1. CrCl3 (C2/m): vdW-DF3-opt2 magnetization M 0.75 Bohr magnetons per atom; vs measured: CrCl3 (R-3): saturation moment per atom 0.72 μB (in a saturating field, magnetometry)
2. MoPt2-type VPt2 (Immm): HSE06+D3 (remark: in its own antiferromagnetic order) magnetization M 0.00 Bohr magnetons per atom
3. Cu3CdTi4O12 (Im-3): RPBE (remark: in its own antiferromagnetic order) magnetization M 0.00 Bohr magnetons per atom
4. ScNi2 (Fd-3m): vdW-DF3-opt2 magnetization M 0.00 Bohr magnetons per atom